Compound & Symmetry & System & Functional & Remark & Result & measured \\
\hline
MgZnTl2F6 & Fm-3m & - & WC & - & hole eff. mass (directional harmonic avg.) 1.688 mₑ & - \\
Cd$_3$ZnMg$_2$Se$_4$Te$_2$ & Cm, monoclinic & - & GGA-PBEsol & - & longitudinal acoustic velocity (polycrystalline average) 3.688 km/s; polycrystalline transverse sound velocity 1.760 km/s; Debye characteristic temperature from elastic data 192.8 K & - \\
InBiSe$_3$ & R3m, rhombohedral & - & r²SCANh & - & calculated electronic band gap 1.41 eV & InBiSe3 (alloy, R-3m): band gap 0.85 eV (film, optical) \\
Al$_3$VZr$_2$ & R$\bar{3}$m, rhombohedral & - & r²SCAN & - & unit-cell parameter a 5.309 angstrom; cell length c 13.06 angstrom; density 4.912 g/cm3; ⟨d$_{NN}$⟩ 2.802 angstrom & - \\
ordered In$_{0.625}$Ga$_{0.375}$P & R3m, rhombohedral & - & HSE & - & calculated minimum vertical band gap 1.447 eV & - \\
B$_2$PSb & R3m, rhombohedral & under biaxial strain of +4.5% in the (11$\bar{2}$0) plane & r²SCAN50 & - & calculated electronic band gap 2.53 eV & - \\
Hg$_2$Cd$_3$MgTe$_6$ & P3m1, trigonal & - & LDA & - & formation energy from the elements -0.36 eV per atom & - \\
ScTaO$_4$ (scandium orthotantalate) & I4$_1$md, tetragonal & in the GaTaO$_4$ lattice & HSE & - & calculated electronic band gap 5.01 eV & - \\
PbInScBr$_6$ & P312, trigonal & - & OFR2 & - & hole eff. mass (directional harmonic avg.) 1.585 mₑ & - \\
InPd$_2$Ta & P4/mmm, tetragonal & - & HISS & - & frequency of the lowest Γ-point optical mode (negative values denote imaginary frequencies) 102.6 cm-1 & - \\
Ti$_2$WSiC$_4$ & P3m1, trigonal & - & PET-OMat-S (machine-learned potential) & - & elastic stiffness coefficient c$_{44}$ 47.47 GPa; Hill-averaged Poisson ratio 0.349; longitudinal acoustic velocity (polycrystalline average) 6.662 km/s; polycrystalline transverse sound velocity 3.209 km/s; Debye characteristic temperature from elastic data 462.3 K & - \\
ordered Cd$_{0.6}$Hg$_{0.4}$S & R3m, rhombohedral & - & GGA-PBEsol & - & volume 25.0 Å^3/atom & - \\
AgPdHfSi$_2$ & I$\bar{4}$m2, tetragonal & - & r²SCAN-L & - & DOS within ~0.2 eV of E$_F$ 0.302 states/eV per atom & - \\
MoNbSe$_3$Te & P3m1, trigonal & - & r²SCAN+D3(BJ) & - & DOS within ~0.2 eV of E$_F$ 0.512 states/eV per atom & - \\
Hf4RhCd & P4/mmm & - & rev-vdW-DF2 & - & formation energy from the elements -0.42 eV per atom & - \\
Zn$_2$Pt$_2$LaCa & P$\bar{3}$m1, trigonal & in the SrLaPt$_2$Zn$_2$ lattice & GGA-PBEsol & - & calculated electronic band gap 0.00 eV & - \\
Li2PtO2 & Immm & - & r²SCAN & without LO-TO splitting & highest optical phonon frequency at Γ 609 cm-1 & - \\
Fe$_2$Pt$_5$Ni & I4/mmm, tetragonal & - & GGA-PBEsol & - & total magnetic moment per atom 1.12 μB per atom & - \\
ordered In$_{0.2}$Al$_{0.8}$P & I$\bar{4}$, tetragonal & - & r²SCAN & - & elastic stiffness coefficient c$_{13}$ 64.67 GPa; elastic stiffness coefficient c$_{33}$ 130.2 GPa; elastic stiffness coefficient c$_{44}$ 62.99 GPa; Hill-averaged Poisson ratio 0.264; Vickers hardness (empirical model) 7.296 GPa; longitudinal acoustic velocity (polycrystalline average) 7.172 km/s & - \\
InNaP$_2$Se$_3$S$_3$ & P1, triclinic & in the NaAlP$_2$Se$_3$S$_3$ lattice & rev-vdW-DF2 & - & calculated minimum vertical band gap 1.881 eV & - \\
BiSn$_2$Cd$_2$As$_3$ & C2, monoclinic & - & HSE & - & volume 30.5 Å^3/atom & - \\
AgAuIn$_2$ & Fm$\bar{3}$m, cubic & - & HSE & - & calculated electronic band gap 0.00 eV & - \\
Zr$_5$Si & R32, rhombohedral & - & PET-OMat-S (machine-learned potential) & - & frequency of the lowest Γ-point optical mode (negative values denote imaginary frequencies) 73.00 cm-1 & - \\
TiCu$_4$Te$_4$ & I$\bar{4}$2m, tetragonal & under an applied pressure of 4 GPa & r²SCAN & - & frequency of the lowest Γ-point optical mode (negative values denote imaginary frequencies) 61.07 cm-1; ⟨ε$_∞$⟩ 12.54; directionally averaged long-wavelength refractive index 3.542 & - \\